DFT results

Crystal  Space group  System  Theory  Remark  Result  experiment
RhMn  Pm-3m  -  PBE  not the ground state  cell volume per atom 14.0 Å3/atom  volume 14.10 Å³/atom (diffraction)
monoclinic Fe₂NiPtB₄  Pm, No. 6  -3% biaxial strain in the (001) plane  SevenNet-l3i5 (machine-learned potential)  -  energy relative to the unstrained structure 18.52 meV atom⁻¹; half-trace of the in-plane stress tensor (compression negative) -5.324 GPa  -
trigonal Nb₈CN₇  P-3m1, No. 164  -  r2SCAN  -  D(E) averaged from about 0.4 eV below to about 0.4 eV above E_F 0.254 states/eV per atom  -
orthorhombic FeNi₂  Cmcm, No. 63  -  LAK  -  D(E) averaged from about 0.4 eV below to about 0.4 eV above E_F 0.595 states/eV per atom; near-E_F spin polarization -58.92 %; largest on-site spin moment 3.158 Bohr magnetons  -